Simulation summary

Hg₂Pb₂S₃Se in P3m1
functional: PET-MAD-S 1.6 (machine-learned potential)
volume: 27.7 Å³ per atom

(110) Cu₅Rh₂ surface in C2/c, 8.3 Å thick
functional: HSE06
work function: 4.67 eV

Ba₂O₅W in Pnma
functional: r2SCANh
theoretical widest gap near the Fermi level: 4.092 eV
theoretical gap between filled and empty levels: 4.092 eV
observed: band gap = 3.9 eV (powder, UV-vis diffuse reflectance)

(100) AgNbRb₂Se₄ surface in Fddd, 7.5 Å thick
functional: PBEsol
surface energy: 0.91 J/m²

diaspore-type GaHO₂
functional: HSE12
theoretical smallest direct gap: 6.023 eV
observed: GaHO2 (α, Pnma): optical gap = 5.27 eV (direct allowed transition, sol-gel dip-coated film on quartz, UV-VIS absorption)

MnPt2Al in P4/mmm
functional: PBEsol
remark: not the ground state
magnetic moment: 1.06 μB per atom

AlFe₃Ni₄ in C2/m, Ga_Al defect, 1 out of 4
functional: PBEsol
density of states within about 0.4 eV of the Fermi level: 0.834 states/eV per atom
spin polarisation near the Fermi level: -42.85 %
net spin moment of the cell: 35.93 μB
largest spin moment on one atom: 2.511 μB

HfTaC2 in R-3m, neutral Ta vacancy, 28-atom cell, from the pure elements
functional: rSCAN
remark: doubtful: it includes the strain energy of another functional's geometry
formation energy: 6.23 eV

LaZr2Ir2 in I4/mmm, (100) surface, 4.5 Å film
functional: r2SCAN
mean distance to the nearest neighbour: 2.591 Å
distance between the film's outermost nuclei: 2.413 Å
shortest distance between two atoms: 2.467 Å

full-Heusler AlCo₂Fe, In_Co defect, 1 out of 16
functional: PBEsol
lattice constant a: 5.687 Å
mean distance from the doped site to its 8 nearest neighbours: 2.585 Å
change in volume per atom: 3.348 %

Zn3Al in P4/mmm, neutral Zn vacancy (next to 4 Al and 8 Zn), 32-atom cell
functional: r2SCAN
mean outward shift of the defect site's first shell of neighbours: -0.040 Å
largest shift of a host atom: 0.084 Å

LaSe₂ in C2/m, Fᵢ⁰ defect, 24-atom supercell, Se-rich conditions
functional: PET-MAD-S 1.6 (machine-learned potential)
formation energy: -2.85 eV

Cr₂MnSe₆Ti in R3, Zn_Cr defect (site 1 of 2), 1 out of 6
functional: PBEsol
substitution energy: 0.50 eV

LuO₆Pb₂Sb in C2/m, Hᵢ⁰ defect, 30-atom simulation cell
functional: HSE06
remark: doubtful: the cell's symmetry or starting geometry may have kept it from a lower structure
theoretical widest gap near the Fermi level: 1.386 eV
theoretical gap between filled and empty levels: 1.311 eV
net spin moment of the cell: 1 μB
largest spin moment on one atom: 0.514 μB

(110) Mn₅NbV₄ surface in P4/mmm, 6.1 Å thick
functional: r2SCAN
remark: doubtful
work function: 4.56 eV

Nb3Ir in Pm-3n, Al substituting for Nb, 1 in 24
functional: PBEsol
density of states within about 0.4 eV of the Fermi level: 0.730 states/eV per atom

(101) eta-Mn₃N₂ surface, 10.9 Å thick
functional: r2SCAN
remark: not the ground state
surface energy: 1.82 J/m²

MoP2 in Cmc21, (100) surface, 6.2 Å film
functional: PET-OMAD-S (machine-learned potential)
surface energy: 2.37 J/m²

(010) F₂MnO surface in P2₁/c, 9.8 Å thick
functional: r2SCAN
ionization energy: 6.33 eV

(101̄0) Al₃La₃Si₂Zn surface in P6̄2m, 18.7 Å thick
functional: r2SCAN
density of states within about 0.2 eV of the Fermi level: 0.344 states/eV per atom

Pt₅S₄Se₅Te in P3m1
functional: GFN1-xTB (tight binding)
density of states within about 0.4 eV of the Fermi level: 0.315 states/eV per atom

(110) Cu₄Pt₅W surface in P4/mmm, 7.8 Å thick
functional: HISS
remark: doubtful: it includes the strain energy of another functional's geometry
surface energy: 2.13 J/m²

Nb4GaC3 in P63/mmc, P substituting for C (site 1 of 2), 16.7% P
functional: r2SCAN
lattice constant a: 3.197 Å
lattice constant c: 24.46 Å
mean distance from the doped site to its 6 nearest neighbours: 2.585 Å
change in volume per atom: 5.037 %

FeHf₆Se₂ in P31m, V_Hf⁰ defect (14-fold site), 27-atom simulation cell
functional: r2SCAN
density of states within about 0.4 eV of the Fermi level: 0.637 states/eV per atom

delafossite AgInO2 in R-3m, (10-10) surface, 4.7 Å film
functional: MACE-MPA-0 (machine-learned potential)
surface energy: 1.28 J/m²

Hf₂MgNi₂, (100) slab, film thickness ~7 Å, plane indexed on the ordered lattice, Sc replacing the outermost Hf atoms
functional: PBEsol
density of states within about 0.2 eV of the Fermi level: 0.803 states/eV per atom

Heusler GaNi₂Sc, V_Sc⁰ defect, 32-atom simulation cell
functional: LDA
density of states within about 0.4 eV of the Fermi level: 0.722 states/eV per atom

La2PdAl6, (10-10) film, about 10 Å thick (on the ordered crystal's own axes), with In for the outermost Al
functional: HSE06
density of states within about 0.2 eV of the Fermi level: 0.352 states/eV per atom

AlIr₅ in Cmmm, Pt_Ir defect (site 1 of 3), 1 out of 30
functional: vdW-DF3-opt1
substitution energy: -0.26 eV

Cu₂Ga₂S₂Se₃Zn in Cm
functional: HSE06
remark: doubtful: it includes the strain energy of another functional's geometry
energy of mixing from Cu2ZnGa2S5 and Cu2ZnGa2Se5 in the Cm structure: -0.224 meV/atom

Co2Ni3Cu2 in I4mm, (100) surface, 4.9 Å film
functional: r2SCAN
density of states within about 0.2 eV of the Fermi level: 0.820 states/eV per atom
spin polarisation near the Fermi level: -63.23 %
largest spin moment on one atom: 2.102 μB

CoO₆Te₂Zn in P2₁/c
functional: PBEsol
bulk modulus: 112 GPa